First-principles data

## NaAg2SbS4 in #121
PET-OMAD-S (machine-learned potential) results
formation energy from the elements: -0.33 eV/atom

## CdI2-type nickel ditelluride
PBEsol results
formation energy from the elements: -0.27 eV/atom
lab value: formation enthalpy -21 kcal/mol, or -0.304 eV/atom (298 K)

## CaCd3 in #221
revPBE results
formation energy from the elements: -0.25 eV/atom
lab value: CaCd3 (phase not stated): formation enthalpy -30 kcal/mol (298 K)

## HfZr in #187
SevenNet-0 (machine-learned potential) results
formation energy from the elements: 0.00 eV/atom

## platinum digermanide (PtGe2) in #58
PET-OMAD-S (machine-learned potential) results
formation energy from the elements: -0.39 eV/atom

## chalcopyrite BeSnP2
SevenNet-0 (machine-learned potential) results
formation energy from the elements: -0.26 eV/atom

## CrTiHfN3 in Imm2
vdW-DF-cx results
remark: doubtful: it includes the strain energy of another functional's geometry
formation energy from the elements: -1.51 eV/atom

## Hf4Te3Se5, 2D slab
MACE-MPA-0 (machine-learned potential) results
formation energy from the elements: -1.17 eV/atom

## W4S5Te3 in #8
PET-OMat-S (machine-learned potential) results
remark: doubtful: it includes the strain energy of another functional's geometry
formation energy from the elements: -0.50 eV/atom

## tantalum pentoxide (Ta2O5) in #59
revPBE results
remark: doubtful: it includes the strain energy of another functional's geometry
formation energy from the elements: -2.73 eV/atom
lab value: Ta2O5 (phase not stated): formation enthalpy -2089.2 kJ/mol, or -3.0933 eV/atom

## HfTi2SiO8 in #6
SevenNet-l3i5 (machine-learned potential) results
formation energy from the elements: -2.98 eV/atom

## Cs3RbGa4S8 in #5
PET-OMat-S (machine-learned potential) results
formation energy from the elements: -1.06 eV/atom

## Ta3Ge4Si2 in #21
PBE results
remark: doubtful: it includes the strain energy of another functional's geometry
formation energy from the elements: -0.25 eV/atom

## Al4PSb3 in Cm
LDA results
remark: doubtful: it includes the strain energy of another functional's geometry
formation energy from the elements: -0.21 eV/atom

## In2NAs in #31
rSCAN results
remark: doubtful: it includes the strain energy of another functional's geometry
formation energy from the elements: -0.05 eV/atom

## Li4AgAuF10 in #38
PBE+D3(BJ) results
remark: doubtful: it relaxed to a cell whose proportions differ from the given one's by over 8%
formation energy from the elements: -2.10 eV/atom

## gamma-GaSe in R3m
PBE+D3 results
remark: doubtful: it includes the strain energy of another functional's geometry
formation energy from the elements: -0.60 eV/atom
lab value: GaSe (phase not stated): formation enthalpy -161.2 kJ/mol

## Mg3ZnSe4 in P-43m
rev-vdW-DF2 results
formation energy from the elements: -1.07 eV/atom

## Co3NiH4 in Pm-3m
r²SCAN results
remark: doubtful: it includes the strain energy of another functional's geometry
formation energy from the elements: 0.08 eV/atom

## spinel zinc aluminum selenide
PBE results
formation energy from the elements: -0.84 eV/atom

## TaRe2 in I4/mmm
PET-MAD-S 1.6 (machine-learned potential) results
formation energy from the elements: -0.18 eV/atom

## NiAs-type PtSb in #194
PBEsol results
remark: doubtful: it includes the strain energy of another functional's geometry
formation energy from the elements: -0.39 eV/atom
lab value: formation enthalpy -105 kJ/mol (298.15 K, direct synthesis calorimetry)

## Hf5ZrN8 in #82
PET-OMat-S (machine-learned potential) results
formation energy from the elements: -1.55 eV/atom

## Zr2NiP in #11
MACE-MPA-0 (machine-learned potential) results
formation energy from the elements: -1.01 eV/atom